Computed values

RPBE gives LiCa3OsO6 (R-3c) an a-axis length of 9.462 angstrom and a cell length c of 10.959 angstrom. Experimentally, it has a = 9.274, c = 10.78 Å (290 K, diffraction).
HSEsol predicts that lithium nitrate (LiNO3) (R-3c) has an a-axis length of 4.644 angstrom and a cell length c of 14.902 angstrom. In the lab, it shows a = 4.692, c = 15.215 Å (single crystal, single-crystal X-ray diffraction).
PBE+D3 predicts that cubic germanium monotelluride has an a-axis length of 5.924 angstrom. As measured, GeTe (Fm-3m) has a = 6.02 Å (cubic).
vdW-DF3-opt2 predicts that potassium hexaboride (KB6) (Pm-3m) has an a-axis length of 4.201 angstrom. In the lab, KB6 (Pm-3m) shows a = 4.233 Å (cubic).